First-principles data

TaNi2Si2 [I4/mmm]; hybrid DFT (HSE06) (remark: without LO-TO splitting); highest zone-center phonon 564 cm-1
zirconium(IV) molybdate [C2/m, no. 12], shear strain of +1.12% between the [100] and [010] directions; PET-OMat-S+D3(BJ) (machine-learned potential) (remark: without LO-TO splitting); highest zone-center phonon 945 cm-1
iron monoboride [P-6m2, no. 187]; DFT (PBEsol) (remark: without LO-TO splitting); highest zone-center phonon 649 cm-1
KCN [Pmmn]; r2SCAN+D3(BJ) (remark: without LO-TO splitting); highest zone-center phonon 2146 cm-1
MgCd2HgSe4 [I-42m], +1.2% biaxial strain in the (001) plane; DFT (r2SCAN) (remark: without LO-TO splitting); highest zone-center phonon 275 cm-1
ordered In<sub>0.25</sub>Al<sub>0.75</sub>Se [P6<sub>3</sub>mc, no. 186], at a pressure of 3 GPa; HSE06+D3(BJ) (remark: without LO-TO splitting); highest zone-center phonon 491 cm-1
Hf<sub>3</sub>ScN<sub>2</sub>S<sub>2</sub> [P3m1, no. 156]; SevenNet-0 (machine-learned potential) (remark: without LO-TO splitting); highest zone-center phonon 369 cm-1
Pt3Cd [Pm-3m], +0.8% biaxial strain in the (001) plane; GAM (remark: without LO-TO splitting); highest zone-center phonon 189 cm-1
LiHfIrSn [F-43m]; DFT (PBEsol) (remark: without LO-TO splitting); highest zone-center phonon 386 cm-1
NbPt2 [P6/mmm], at 12 GPa; DFT (r2SCAN) (remark: without LO-TO splitting); highest zone-center phonon 204 cm-1
NiSbTe [P3m1, no. 156]; rVV10 (remark: without LO-TO splitting); highest zone-center phonon 204 cm-1
zirconium trisulphide [P2<sub>1</sub>/m, no. 11], uniaxial strain ∥ [010]: -1.5%; PET-OMat-S+D3(BJ) (machine-learned potential) (remark: without LO-TO splitting); highest zone-center phonon 514 cm-1 [observed: unstrained ZrS3 (monoclinic ZrS3 type, P21/m): highest zone-centre phonon = 527 cm⁻¹ (Raman spectroscopy)]
ordered Sc<sub>0.25</sub>Ga<sub>0.25</sub>Al<sub>0.5</sub>N [Pmm2, no. 25]; PET-OMAD-S (machine-learned potential) (remark: without LO-TO splitting); highest zone-center phonon 692 cm-1
BiFe<sub>2</sub>SbO<sub>8</sub> [Immm, no. 71], +2.4% strain along the [100] axis, no transverse cell relaxation; DFT (PBEsol) (remark: without LO-TO splitting); highest zone-center phonon 672 cm-1
ZnMnBaF<sub>6</sub> [P312, no. 149]; MACE-MPA-0 (machine-learned potential) (remark: without LO-TO splitting); highest zone-center phonon 404 cm-1
Ga<sub>3</sub>PdSr<sub>2</sub> [Pmm2, no. 25]; PET-OMAD-S (machine-learned potential) (remark: without LO-TO splitting); highest zone-center phonon 217 cm-1
In2Al3P5 [I-4m2], at 1 GPa; hybrid DFT (HSE06) (remark: without LO-TO splitting); highest zone-center phonon 461 cm-1
Cr<sub>4</sub>VTi [F-43m, no. 216]; hybrid DFT (HSE06) (remark: without LO-TO splitting); highest zone-center phonon 455 cm-1
cubic monocalcium silicate perovskite [Pm-3m, no. 221], +1.5% biaxial strain parallel to (110); DFT-LDA (remark: without LO-TO splitting); highest zone-center phonon 754 cm-1
Sb₂STeSe [P2/m, #10]; r2SCAN+rVV10 (remark: without LO-TO splitting); highest zone-center phonon 217 cm-1
InB<sub>3</sub>N<sub>2</sub>As<sub>2</sub> [P3m1, no. 156]; DFT (PBEsol) (remark: without LO-TO splitting); highest zone-center phonon 958 cm-1
ZnRh<sub>3</sub>La<sub>2</sub> [R-3m, no. 166]; DFT (PBEsol) (remark: without LO-TO splitting); highest zone-center phonon 269 cm-1
Zn<sub>2</sub>Pd<sub>2</sub>MgSr [P-3m1, no. 164]; HISS (remark: without LO-TO splitting); highest zone-center phonon 241 cm-1
CoV<sub>3</sub>Ta<sub>2</sub> [R-3m, no. 166]; DFT (PBEsol) (remark: without LO-TO splitting); highest zone-center phonon 387 cm-1